Benchmark for ahlfeldite (NiSeO3·2H2O)

Density. Calculations give 3.53 g/cm³ with r2SCAN+U. Measurements give 3.37 g/cm³ (ahlfeldite, measured specific gravity) and 3.51 g/cm³ (ahlfeldite).

Volume. Calculations give 9.48 Å³/atom with r2SCAN+U. Experiment gives 9.51 Å³/atom (diffraction).

Formation energy. Calculations give -1.107 eV/atom with r2SCAN+U. In the lab it is -271.11 kcal/mol for NiSeO3(H2O)2, or -1.0688 eV/atom (formation enthalpy, 298 K).